Calculated properties

We ran HSE06 on trigonal potassium platinum fluoride (K₂PtF₆) [P3̄m1] and found that its volume is 15.5 Å³/atom. When it is measured, the volume is 14.81 Å³/atom (diffraction). When theta-Al2O3 [C2/m] is calculated with r²SCAN, the density is 3.62 g/cm³, the energy above competing phases is 20 meV/atom and the cohesive energy is 6.43 eV/atom. Experiment gives it a density of 3.56 g/cm³ (θ, 293 K). Experiment gives Al2O3 (phase not stated) a cohesive energy of 730 kcal/mol, or 6.33 eV per atom. When tetragonal Na3PS4 [P-421c] is calculated with HSE06, the calculated band gap is 3.33 eV. As measured, it has a band gap of 4.05 eV (powder, UV-vis diffuse reflectance). We ran r²SCAN on monoclinic iron vanadium selenide (FeV₂Se₄) [P2/m] and found that its net moment is 0.00 μB/atom. We ran r²SCAN on rhombohedral thallium uranium fluoride (TlUF₆) [R3̄m] (remark: the magnetic order is undecided) and found that its net moment is 0.12 μB/atom. When Eu2Ge2O7 [C2/m] is calculated with r²SCAN, the energy of formation is -2.48 eV/atom. We ran PBE on orthorhombic SmMn₂SiC [Cmcm] (remark: 4f moments left out) and found that its largest atomic moment is 1.23 μB, its magnetisation is 0.45 T, its size of the spin polarisation at Fermi level is 2 % and its lead of parallel spins over the best other order is 14 meV per magnetic atom. When cubic titanium cobalt hydride (TiCoH₆) [F4̄3m] is calculated with r²SCAN, the density is 3.58 g/cm³, the energy above competing phases is 89 meV/atom, the cohesive energy is 3.04 eV/atom and the states at Fermi level is 0.28 per eV per atom. We ran HSE06 on Rb3Mg2Cl4F7 [I4/mmm] and found that its calculated least direct gap is 4.24 eV. When CsNaMn2As2 [P4/nmm] (transition: Néel) is calculated with r2SCAN linear response, the mean-field Néel temperature by linear response is 1093 K, the Curie-Weiss temperature by linear response is -2016 K and the magnon bandwidth by linear response is 129 meV. We ran r2SCAN+D3 on monoclinic CuTe₂I [P2₁/c] and found that its calculated band gap is 0.89 eV. As measured, it has an optical gap of 1.2 eV (single crystal, 298 K, spectral reflectance). We ran r²SCAN on monoclinic BeSO₄ [Cc] and found that its density is 2.44 g/cm³, its energy above competing phases is 7 meV/atom and its cohesive energy is 4.99 eV/atom. Experimentally, BeSO4 (tetragonal, I-4) has a density of 2.443 g/cm³ (298 K). When triclinic lithium vanadium oxide (Li₄V₃O₇) [P1] is calculated with r2SCAN+U, the calculated least direct gap is 0.83 eV. We ran r²SCAN on rhombohedral Sc₃Al(BO₃)₄ [R32] and found that its energy of formation is -3.00 eV/atom. When orthorhombic manganese tin fluoride (MnSn₂F₆) [Pnnm] is calculated with r2SCAN+U, the density is 4.33 g/cm³ and the energy above competing phases is 18 meV/atom. We ran r2SCAN0 on NaEr(SO4)2 [P21/m] (remark: 4f levels left out) and found that its calculated band gap is 8.98 eV.